compound	symmetry	system	method	remark	result	measured
cubic CoO	Fm-3m	-	rev-vdW-DF2	in its own antiferromagnetic order	net magnetization 0.00 μB per atom	-
V	Im-3m	-	PBE+D3	-	v_L 6.17 km/s; v_T 2.42 km/s; Debye temperature 340 K	longitudinal speed of sound 6 km/s (polycrystal, 293 K), transverse speed of sound 2774 m/s, or 2.774 km/s (293 K), Debye temperature 390 K
β-RuP4	P-1	-	optB86b-vdW	-	lattice constant a 4.736 angstrom; lattice parameter b 7.176 angstrom; c 7.560 angstrom; unit cell angle ∠(b, c) 111.10 deg; unit-cell angle β 90.39 deg; unit-cell parameter γ 100.49 deg	a = 4.713 Å (diffraction, on the paper's own axes)
L12 ScPt3	Pm-3m	-	BLYP	-	formation energy from the elements -1.09 eV atom⁻¹	formation enthalpy -380 kJ/mol
Ba3Zr2S7	P42/mnm	on the r2SCAN+rVV10 structure	G₀W₀@r2SCAN, plus r2SCAN's shift by spin-orbit coupling	-	calculated E_g^dir 1.97 eV	band gap 1.28 eV (single crystal, 295 K, photoluminescence peak)
Li2WO4-I	-	-	r2SCAN+rVV10, corrected for spin-orbit coupling	-	formation energy from the elements -2.42 eV atom⁻¹	formation enthalpy -1604 kJ/mol (trigonal)
Cs2TeI6	Fm-3m	-	rVV10	-	lattice constant a 11.729 angstrom	a = 11.72 Å (cubic)
Heusler Pd2TiSn	Fm-3m	-	HSE06+D3	-	atomic volume 15.6 Å3/atom	-
cubic Be1 Te1	F-43m	-	r2SCAN0	-	ε_s 7.8	-
LaAl	Cmcm	-	rev-vdW-DF2	-	lattice constant a 9.424 angstrom; lattice parameter b 7.728 angstrom; c 5.720 angstrom	-
hexagonal CrH	P63/mmc	-	PBE+U	-	lattice constant a 3.013 angstrom; c 4.953 angstrom	a = 2.719, c = 4.433 Å (powder, 8 K, neutron diffraction)
cubic Mg2 Si1	Fm-3m	-	r2SCAN+rVV10	-	ε_s 19.5	static permittivity 18.8